Simulation summary

According to r2SCAN, the (11-20) surface plane of CuAuBa<sub>2</sub> in R3m (d<sub>slab</sub> = 9.1 Å) has a surface energy γ of 0.53 J m⁻². At the LDA level, a 2D sheet of ordered In<sub>0.5</sub>Ga<sub>0.5</sub>Te (remark: doubtful) shows an E<sub>vac</sub> − E<sub>CBM</sub> of 4.46 eV. According to WC, W<sub>3</sub>SiO<sub>8</sub> in Immm (remark: doubtful: it includes the strain energy of another functional's geometry) has a mixing enthalpy with respect to P42/mnm SiO<sub>2</sub> and P42/mnm WO<sub>2</sub> of 70.75 meV/atom. In experiments on ZrTiO4 (alloy, Pbcn), the band gap is 3.65 eV (diffuse reflectance at room temperature). At the HSE06 level, ZrTiO4 in P-421m shows a calculated minimum direct energy gap of 4.038 eV. At the r2SCAN level, SrMg2Cu2Sn2 in R-3m shows a lattice parameter a of 4.531 Å and a unit-cell parameter c of 26.64 Å. According to r2SCAN+SOC, the (010) surface of Hf3Zr6N in Cmc21 (8.4 Å film) has a calculated E<sub>g</sub> of 0.00 eV. At the HSE06 level, the As<sub>Bi</sub> defect in BiGaPt<sub>5</sub> in P4/mmm (sublattice concentration 1/4) shows a near-Fermi-level density of states (DOS, window half-width ≈ 0.4 eV) of 0.190 states/eV per atom. At the r2SCAN+rVV10 level, RhSrGeSi<sub>2</sub> in I4mm shows a near-Fermi-level density of states (DOS, window half-width ≈ 0.4 eV) of 0.360 states/eV per atom. At the HSE06 level, the (1 0 0) surface plane of NbNaKOF<sub>5</sub> in P4/nmm (d<sub>slab</sub> = 11.9 Å) shows a calculated minimum direct energy gap of 6.049 eV. According to HSE12s, the (1 0 0) surface plane of Sn<sub>2</sub>Al<sub>2</sub>Sr<sub>3</sub> in Immm (d<sub>slab</sub> = 11.1 Å) has a calculated E<sub>g</sub> of 0.00 eV. At the LDA level, lanthanum platinum borocarbide (LaPt<sub>2</sub>B<sub>2</sub>C) in I4/mmm shows a near-Fermi-level density of states (DOS, window half-width ≈ 0.2 eV) of 0.373 states/eV per atom. At the r2SCAN level, ordered In<sub>0.25</sub>Ga<sub>0.75</sub>As in Pm shows a lattice parameter a of 6.717 Å, a b lattice parameter of 4.064 Å and a unit-cell parameter c of 7.071 Å.